Simulation summary

Calculations on zinc blende boron arsenide (biaxial ε∥ = -1.5%, (001) plane) with GFN1-xTB (tight binding) yield a volume of 13 Å³/atom. In experiments on unstrained BAs (F-43m), the volume is 13.63 Å³/atom (diffraction).
With MEAM (force field), we obtain for B2 PdCu in Pm-3m (-1% uniaxial strain along [110]) a volume of 13 Å³/atom. Experiment gives unstrained PdCu (Pm-3m) a volume of 13.34 Å³/atom (diffraction).
With DFT (PBEsol), we obtain for α-titanium in P6_3/mmc (biaxial ε∥ = -1.5%, (0001) plane) a volume of 16 Å³/atom. In the lab, unstrained Ti (P63/mmc) shows a volume of 17.66 Å³/atom (diffraction).
Calculations on sphalerite-type cadmium selenide (biaxial ε∥ = -1%, (001) plane) with RPBE yield a volume of 31 Å³/atom. In the lab, unstrained CdSe (P63mc) shows a volume of 28.05 Å³/atom (diffraction).
Calculations on fcc copper (under 4.5 GPa pressure) with DFT (PBEsol) yield a volume of 11 Å³/atom. In the lab, Cu (Fm-3m) at ambient pressure shows a volume of 11.58 Å³/atom (diffraction).
Calculations on magnesite (magnesium carbonate) in R-3c with PET-OMAD-S (machine-learned potential) yield a volume of 9 Å³/atom. As measured, MgCO3 (R-3c) has a volume of 9.32 Å³/atom (diffraction).
Calculations on B2PSb in P-4m2 (under 4 GPa pressure) with DFT (PBEsol) yield a volume of 14 Å³/atom.
Calculations on rhombohedral germanium telluride (biaxial ε∥ = +2%, (0001) plane) with DFT (PBEsol) yield a volume of 27 Å³/atom. Experimentally, unstrained GeTe (Fm-3m) has a volume of 26.81 Å³/atom (diffraction).
Calculations on CoCuAl3 in P3m1 with PW91 yield a volume of 14 Å³/atom.
With DFT (PBEsol), we obtain for K2NaRhF6 in Fm-3m a volume of 15 Å³/atom. Experiment gives it a volume of 14.62 Å³/atom (diffraction).
Calculations on rock salt titanium carbide (biaxial ε∥ = +0.8%, (110) plane) with GFN1-xTB (tight binding) yield a volume of 10 Å³/atom. Experiment gives unstrained TiC (Fm-3m) a volume of 10.13 Å³/atom (diffraction).
With DFT (PBE), we obtain for HfZr2CN2 in P-3m1 a volume of 12 Å³/atom.
Calculations on 3R-copper indium oxide (under 6 GPa pressure) with PET-OMAD-S (machine-learned potential) yield a volume of 13 Å³/atom. When CuInO2 (R-3m) at ambient pressure is measured, the volume is 13.60 Å³/atom (diffraction).
Calculations on BeZnS2 in P3m1 (+2% uniaxial strain along [0001]) with WC yield a volume of 17 Å³/atom.
Calculations on Al2PAs in P3m1 (biaxial ε∥ = -2.4%, (11-20) plane) with PET-OMat-S+D3(BJ) (machine-learned potential) yield a volume of 21 Å³/atom.
With PET-MAD-S 1.6 (machine-learned potential), we obtain for zinc blende beryllium telluride (biaxial ε∥ = +1.2%, (110) plane) a volume of 23 Å³/atom.
Calculations on half-Heusler ScPdSb in F-43m with DFT (PBEsol) yield a volume of 21 Å³/atom.
Calculations on fluorite calcium fluoride (biaxial ε∥ = +4.5%, (001) plane) with DFT (LDA) yield a volume of 14 Å³/atom. Measurements on unstrained CaF2 (Fm-3m) find a volume of 13.59 Å³/atom (diffraction).
With DFT (LDA), we obtain for Hf2ZrC3 in I4/mmm a volume of 12 Å³/atom.
Calculations on TiNi2B in Fm-3m with DFT (LDA) yield a volume of 10 Å³/atom.
With PBE+U, we obtain for layered lithium cobalt oxide in R-3m (under 3 GPa pressure) a volume of 8 Å³/atom. In the lab, LiCoO2 (R-3m) at ambient pressure shows a volume of 8.06 Å³/atom (diffraction).
Calculations on NbWMo2 in Fm-3m with DFT (PBE) yield a volume of 16 Å³/atom.
Calculations on B1 lead sulfide with DFT (LDA) yield a volume of 25 Å³/atom. In the lab, it shows a volume of 26.06 Å³/atom (250 K, diffraction).
Calculations on CSi7 in P-4m2 with DFT (PBEsol) yield a volume of 17 Å³/atom.